Mn$_3$NaCl$_8$ [C2/m, #12] by r2SCANh (remark: the magnetic order is undecided) => largest atomic moment 4.46 μB, magnetisation 0.00 T, lead of parallel spins over the best other order -2 meV per magnetic atom
Sn$_5$Co$_2$Pr$_4$ [C2/m, #12] by r2SCAN meta-GGA (remark: 4f moments left out) => largest atomic moment 1.51 μB, magnetisation 0.00 T, size of the spin polarisation at Fermi level 0.00 %, lead of parallel spins over the best other order -16 meV per magnetic atom
Mn$_4$MgDy$_3$Si$_4$ [P4mm, #99] by r2SCAN meta-GGA (remark: 4f moments left out) => largest atomic moment 3.50 μB, magnetisation 0.00 T, size of the spin polarisation at Fermi level 0.00 %, lead of parallel spins over the best other order -127 meV per magnetic atom
Sn$_2$FeLa$_6$ [P$\bar{6}$2m, #189] by r2SCAN meta-GGA => largest atomic moment 2.87 μB, magnetisation 0.00 T, size of the spin polarisation at Fermi level 0.00 %, lead of parallel spins over the best other order -248 meV per magnetic atom
FeMg$_4$O$_5$ [C2/m, #12] by r2SCAN+U => largest atomic moment 3.41 μB, magnetisation 0.00 T, lead of parallel spins over the best other order -3 meV per magnetic atom
Co$_3$O$_5$B [Pbam, #55] by r2SCANh => largest atomic moment 2.56 μB, magnetisation 0.43 T, lead of parallel spins over the best other order -20 meV per magnetic atom; vs experiment: ordered moment = 3.8 μB (for Co, the largest of four cobalt sites, at a low temperature, by neutron diffraction)
MoGdO$_5$ [P2$_1$/c, #14] by r2SCAN meta-GGA (remark: the magnetic order is undecided) => largest atomic moment 6.85 μB, magnetisation 0.00 T, lead of parallel spins over the best other order -1 meV per magnetic atom
Ce$_2$Sb [I4/mmm, #139] by r2SCAN meta-GGA => largest atomic moment 1.27 μB, magnetisation 0.40 T, size of the spin polarisation at Fermi level 34 %, lead of parallel spins over the best other order 4 meV per magnetic atom
WV$_7$ [Im$\bar{3}$m, #229] by r2SCAN meta-GGA => largest atomic moment 0.59 μB, magnetisation 0.00 T, size of the spin polarisation at Fermi level 0.00 %, lead of parallel spins over the best other order -5 meV per magnetic atom
Ni$_2$LuO$_4$ [Fd$\bar{3}$m, #227] by r2SCAN meta-GGA => largest atomic moment 1.33 μB, magnetisation 0.45 T, size of the spin polarisation at Fermi level 100 %, lead of parallel spins over the best other order 16 meV per magnetic atom
FeNi$_2$SbO$_6$ [R3, #146] by r2SCAN meta-GGA => largest atomic moment 3.85 μB, magnetisation 0.00 T, lead of parallel spins over the best other order -47 meV per magnetic atom
Mn$_2$Sm [Cmcm, #63] by r2SCAN meta-GGA (remark: 4f moments left out) => largest atomic moment 3.87 μB, magnetisation 0.00 T, size of the spin polarisation at Fermi level 3 %, lead of parallel spins over the best other order -233 meV per magnetic atom